Simulation summary

MoTe2, sheet | rev-vdW-DF2 | ionization potential 5.1 eV
trigonal MnNiSeTe (P3m1, trigonal) | DFT (PBE) | ΔHf -0.2 eV atom⁻¹
C15 YIr2 (Fd-3m) | DFT (PBEsol) | volume per atom 18 Å³/atom [expt.: volume = 17.75 Å³/atom (diffraction)]
Pt2SSeTe2 (P3m1) | DFT (LDA) | near-Fermi-level density of states (DOS, window half-width ≈ 0.4 eV) 0.323 states/eV per atom
marcasite FeS2 (Pnnm, orthorhombic) | DFT (PBEsol) | lattice parameter a 4.370 Å | lattice parameter b 5.338 Å | c-axis length 3.347 Å | density 5.103 g/cm^3 | average nearest-neighbor distance 2.195 Å | S–neighbour distance averaged over the 4 closest atoms 2.216 Å [expt.: a = 4.447, b = 5.429, c = 3.385 Å (marcasite, single crystal, 160 K, Pnnm setting, single-crystal X-ray diffraction, on the paper's own axes), density = 4.89 g/cm³ (marcasite, from specific gravity)]
orthorhombic GaAlN2 (Pmc2_1, orthorhombic) | DFT (PBE) | electron effective mass 0.25 m_0
InGaSeTe, two-dimensional (2D) nanosheet | PBE+D4 (remark: doubtful) | ionization potential 5.4 eV
tetragonal ThPSe (P4/nmm, tetragonal) | vdW-DF-cx (remark: doubtful: the cells may differ in a second way, such as a distortion that only some of them made, so their differences needn't come from the stated change) | near-Fermi-level density of states (DOS, window half-width ≈ 0.4 eV) 0.295 states/eV per atom
trigonal NbMoN2 (P-3m1, trigonal) | PW91 | ΔHf -0.8 eV atom⁻¹
monoclinic AlInGa2N2As2 (Pm, monoclinic), (1,1) superlattice | DFT (r2SCAN) | calculated bandgap energy 0.0 eV
trigonal HfZrNbN3 (P3m1, trigonal) | PET-OMat-S (machine-learned potential) | volume per atom 12 Å³/atom
BN, two-dimensional (2D) nanosheet, parallel bilayer, N-on-B stacking | PBE+D2 | calculated bandgap energy 4.4 eV
tetragonal TaNbS2F4 (P4/mmm, tetragonal), (2,2) superlattice | PET-MAD-S 1.6 (machine-learned potential) | volume per atom 19 Å³/atom
WS2, two-dimensional (2D) nanosheet, bilayer, 180° twist, S on top of W | HSE06@PBE | calculated direct band gap 2.417 eV
AlInB2Sb4 (P-4m2), 2 + 2 superlattice | PET-MAD-S 1.6 (machine-learned potential) | volume per atom 25 Å³/atom
orthorhombic CuNi2Ge2 (Pmma, orthorhombic) | DFT (r2SCAN) | volume per atom 13 Å³/atom
tetragonal Zn4S2TeSe (P-4m2, tetragonal), (2,2) superlattice | SevenNet-l3i5 (machine-learned potential) | ΔHf -0.7 eV atom⁻¹
ZrS2, sheet, two layers, turned 180°, S over Zr | DFT (LDA) (remark: doubtful) | ionization potential 6.7 eV
CdHgSeTe (Pmm2) | MS2 (remark: doubtful: so small a gap may close between the k-points) | calculated bandgap energy 0.0 eV
orthorhombic Y4AlInN6 (Pmmm, orthorhombic), (1,1) superlattice | DFT (PBE) | mh* (harmonic average over directions) 0.424 m_0
cubic Mg2Ge | DFT (r2SCAN) | volume per atom 21 Å³/atom
rhombohedral KNaTaNbO6 (R3, rhombohedral), (1,1) superlattice | DFT (PBE) | c11 231.9 GPa | c12 103.3 GPa | c13 77.65 GPa | c33 226.0 GPa | c44 13.94 GPa | max. Γ phonon freq. (computed cell) 897.8 cm-1
rhombohedral BiScO3 (R3c, rhombohedral) | DFT (LDA) | volume per atom 13 Å³/atom [expt.: BiScO3 (C2): volume = 13.73 Å³/atom (diffraction)]
trigonal La2Br3Cl3 (P-3, trigonal), (2,2) superlattice | MACE-MPA-0 (machine-learned potential) | Hill shear modulus 15.17 GPa | Hill Young's modulus EH 38.55 GPa | Poisson's ratio νH in the Hill approximation 0.271 | longitudinal wave speed cL in a polycrystal 3.333 km s⁻¹ | polycrystalline shear wave velocity 1.869 km s⁻¹ | ΘD (elastic) 199.7 K
tetragonal Sr2Pd4As2SbP (P4mm, tetragonal), (1,1) superlattice | DFT (PBE) | volume per atom 21 Å³/atom
MnCdAsI (P3m1) | r²SCAN+rVV10 | near-Fermi-level density of states (DOS, window half-width ≈ 0.4 eV) 0.280 states/eV per atom | spin polarization near EF 1.77 % | maximum spin magnetic moment on a single atom 4.319 Bohr magnetons
monoclinic FeSeS (P2/m, monoclinic), (1,1) superlattice | TASK | calculated bandgap energy 0.8 eV
TlAlSeTe (R3m) | DFT (LDA) | volume per atom 29 Å³/atom
tetragonal BaSrZn2N2F2 (P4mm, tetragonal), (1,1) superlattice | PET-MAD-S 1.6 (machine-learned potential) | volume per atom 15 Å³/atom
Ruddlesden–Popper Li2SrNb2O7 (I4/mmm, tetragonal) | SevenNet-0 (machine-learned potential) | ΔHf -2.6 eV atom⁻¹
VS2, two-dimensional (2D) nanosheet, parallel bilayer, S-on-V stacking | DFT (LDA) | near-Fermi-level density of states (DOS, window half-width ≈ 0.2 eV) 0.723 states/eV per atom
CdF2, sheet, two layers, turned 180°, F over Cd | DFT (LDA) | calculated bandgap energy 3.0 eV